Crystal  Space group  Case  Functional  Remark  Volume [Å^3/atom]  experiment
CaMgAg  I4mm  -  SCAN  -  23.9  -
Sr2MgLi  P4mm  -  DFT (r2SCAN)  -  37.4  -
ordered Mg0.5Cd0.5S0.25Se0.75  P3m1  (11-20) biaxial strain, ε = +1%  PET-MAD-S 1.6+D3(BJ) (machine-learned potential)  -  26.5  -
ordered Ge0.25Si0.75  P-4m2  -  Tersoff (force field)  -  20.6  -
Al2NP  R3m  -  N12  -  14.3  -
MgYAg2  Fm-3m  -  DFT (r2SCAN)  -  21.1  -
Tl2PbICl3  Cm  -  hybrid DFT (HSE06)  -  40.4  -
AlP  I4mm  -  DFT (r2SCAN)  -  17.5  -
ordered Hg0.25Mg0.75Te0.75Se0.25  R3m  -  MS0  -  32.2  -
LiScAgAl  I-4m2  -  Hartree-Fock+SOC  -  18.6  -
ordered GaAlSb1.5P3.5  Imm2  -  DFT (r2SCAN)  -  23.6  -
Al5Sn  Cmmm  -  r2SCAN+D3(BJ)  -  17.4  -
ordered BiAl0.5Ga0.5O3  Cm  -  hybrid DFT (HSE06)  -  12.6  -
CdZnGa4O8  R3m  -  PET-MAD-S 1.6 (machine-learned potential)  -  10.9  -
Sc3Zr  P4/mmm  -  DFT (PBEsol)  -  23.1  -
CoCuPt8  Cmmm  -  hybrid DFT (HSE06)  doubtful  14.7  -
ZnS  R3m  -  DFT (PBEsol)  -  19.2  ZnS (P63mc): volume = 19.81 Å³/atom (diffraction)
CaMgZn2Ga  I-4m2  -  DFT (r2SCAN)  -  20.2  -
V7Mo  I4/mmm  -  PET-OMat-S (machine-learned potential)  -  13.7  -
ZnZrTa  Cmme  -  DFT (r2SCAN)  doubtful  18.3  -
AgAu2Cu9  P-3m1  -  DFT (r2SCAN)  -  13.0  -
ScP2  P6/mmm  -  DFT (r2SCAN)  -  16.7  -
Pd3Zn  R-3m  -  hybrid DFT (HSE06)  -  14.7  -
Hf2TiNi  P4mm  -  MACE-MPA-0 (machine-learned potential)  -  17.7  -
LiFeF6  R-3  -  hybrid DFT (HSE06)  -  12.3  -
YPd2Si2  I4/mmm  -  DFT (PBEsol)  -  16.6  -
YWO4  Cmmm  (001) biaxial strain, ε = -2%  PET-OMAD-S (machine-learned potential)  -  12.6  -
CdAg2ZrS4  I-4  -  r2SCAN+rVV10  -  24.3  -
ScAu2Si2  I4/mmm  -  hybrid DFT (HSE06)  -  17.5  -
La4Ru4Si3Ge  I4mm  -  PET-MAD-S 1.6 (machine-learned potential)  -  21.7  -
SrHgCu2As2  P-3m1  -  DFT (PBEsol)  -  19.3  -
Si2GeSn  P3m1  -2% biaxial strain in the (10-10) plane  WC  -  23.8  -